DFT results

[DFT (r2SCAN)] Sr10O(AsO4)6 (space group P-6): calculated electronic band gap = 2.60 eV
[an optimally tuned hybrid with spin-orbit coupling] Ga1 In1 P2 (space group P3m1, #156): calculated electronic band gap = 1.40 eV [measured: Ga1 In1 P2 (phase not stated): band gap 1.86 eV (lattice-matched to GaAs; varies with ordering)]
[hybrid DFT (HSE06)] Ge4 Mg3 Pb2 S16 Sr2 Tl2 (space group I-42d, #122): calculated electronic band gap = 3.33 eV
[TASK] Ca1 O5 Ti2 (space group Cmcm, #63): calculated electronic band gap = 3.23 eV
[hybrid DFT (HSE06)] tetragonal SiS2: calculated electronic band gap = 4.28 eV
[r²SCAN+U] Ag1 Ga1 O12 Pb2 W2 Zn2 (space group Ibca, #73): calculated electronic band gap = 2.15 eV
[hybrid DFT (HSE06)] Cd2 Mg1 S3 (space group Cmc21, #36): calculated electronic band gap = 2.94 eV
[hybrid DFT (HSE06)] CuGaCl4 (space group P-42c): calculated electronic band gap = 3.81 eV
[r²SCANh] Al1 N1 O1 Zn1 (space group I212121, #24): calculated electronic band gap = 3.13 eV
[hybrid DFT (HSE06)] Ca1 Hf1 O6 Te1 (space group P312, #149): calculated electronic band gap = 4.63 eV
[DFT (r2SCAN)] Fe4GaAl3 (space group Pmmm): calculated electronic band gap = 0.00 eV
[hybrid DFT (HSE06)] Hf3Pt3Sb4 (space group I-43d): calculated electronic band gap = 1.16 eV
[hybrid DFT (HSE06)] Bi1 Dy1 O3 (space group R3c, #161) (remark: 4f levels left out): calculated electronic band gap = 4.44 eV
[hybrid DFT (HSE06)] Ge2 Sn1 Te3 (space group Cm, #8): calculated electronic band gap = 0.67 eV
[rev-vdW-DF2] Bi1 Cu1 Zr1 (space group P4/nmm, #129): calculated electronic band gap = 0.00 eV
[evGW0] O4 Rb4 Sn1 (space group P-1, #2): calculated electronic band gap = 5.04 eV
[DD-r²SCANH with spin-orbit coupling] lithium niobite (LiNbO2): calculated electronic band gap = 2.44 eV
[hybrid DFT (HSE06)] MgTi4Ni4ZnGe5 (space group R3m): calculated electronic band gap = 0.12 eV
[hybrid DFT (HSE06)] Mg1 Rb2 Sn1 Te4 (space group I-42m, #121): calculated electronic band gap = 1.76 eV
[r²SCAN+rVV10] As1 Hg2 O3 (space group P-31m, #162): calculated electronic band gap = 0.93 eV
[hybrid DFT (HSE06)] tetragonal Al2S3: calculated electronic band gap = 2.59 eV [measured: Al2S3 (wurtzite): band gap 4.1 eV (298 K)]
[r²SCAN+U] Co1 K1 O2 (space group R-3m, #166): calculated electronic band gap = 2.73 eV
[DFT (r2SCAN)] H1 Li2 O2 V1 (space group P-3m1, #164): calculated electronic band gap = 0.57 eV
[hybrid DFT (HSE06)] KBa2InTe3 (space group R3m): calculated electronic band gap = 1.84 eV
[hybrid DFT (HSE06)] B1 H4 P1 (space group P31, #144): calculated electronic band gap = 6.49 eV
[HSE06+D3] O3 Sn1 Zr1 (space group R-3, #148): calculated electronic band gap = 2.82 eV
[B3LYP] LiAl(CN2)2 (space group P42/nnm): calculated electronic band gap = 5.38 eV
[hybrid DFT (HSE06)] monoclinic LiBO2: calculated electronic band gap = 7.46 eV [measured: optical gap 7.56 eV (vacuum-UV transmission cutoff)]
[hybrid DFT (HSE06)] Si2 Te3 (space group P1, #1): calculated electronic band gap = 2.57 eV [measured: Si2 Te3 (hexagonal, P-31c): band gap 1.89 eV]
[hybrid DFT (HSE06)] Ca1 F1 Na1 O4 Ta2 (space group P-6c2, #188): calculated electronic band gap = 2.46 eV
[DFT (r2SCAN)] As4 Ga1 K1 (space group Pnma, #62): calculated electronic band gap = 0.54 eV
[DFT (r2SCAN)] Co1 Re1 Th1 (space group Imma, #74): calculated electronic band gap = 0.00 eV